Calculated properties

crystal & symmetry & functional & V/N [Å³/atom] & expt. \\
\hline
PSCl2F & Pnma & r2SCAN+rVV10 & 25 & - \\
rock-salt EuS & Fm-3m & DFT (r2SCAN) & 25 & volume 26.58 Å³/atom (diffraction) \\
phosphoryl fluoride & P-3m1 & r2SCAN+rVV10 & 14 & - \\
EuO & Fm-3m & DFT (r2SCAN) & 16 & volume 17.01 Å³/atom (diffraction) \\